Computed values

HSEsol gives AlGe₂Si₂As (P3m1, #156) a formation energy per atom of -0.2 eV atom⁻¹.
r²SCAN+rVV10 predicts that Cd₂SbI (I4̄2d, #122) has a volumetric mass density of 5.30 g/cc, a formation energy with respect to competing phases of 48 meV per atom and a cohesive energy of 1.99 eV atom⁻¹.
DFT-r2SCAN gives PdLu₂C₃ (P4/nmm, #129) a formation energy per atom of -0.3 eV atom⁻¹.
HSE06 with spin-orbit coupling predicts that PbGeTe₂ (Pm, #6) has a single-axis share of the spin texture at the conduction band minimum in HSE06 of 99 %, a conduction-band-edge spin splitting calculated with HSE06 of 254 meV, an Eg (HSE06+SOC) of 0.13 eV, a spin splitting at the top of the valence band with the HSE06 hybrid functional of 163 meV, a HSE06 k-linear spin-splitting coefficient at the CBM of 3.72 eV Å and an overall single-axis fraction of the CBM spin texture (HSE06) of 71 %.
DFT-r2SCAN predicts that CoMgCaH₆ (P4/nmm, #129) has a volumetric mass density of 2.90 g/cc, a formation energy with respect to competing phases of 35 meV per atom, a cohesive energy of 2.90 eV atom⁻¹ and an electronic DOS g(EF) of 0.13 per eV per atom.
DFT-HSE06 predicts that AsP (R3m) has a calculated Eg (direct) of 2.50 eV. When AsP (alloy, Cmce) is measured, the band gap is 0.23 eV (FTIR absorption).
r²SCAN+rVV10 gives Pt3Te4 (R3m) a magnetic moment of 0.0 μB/atom.
DFT-r2SCAN gives Li3Ba2AgTe4 (Pmc21) a volumetric mass density of 5.13 g/cc and a cohesive energy of 3.47 eV atom⁻¹.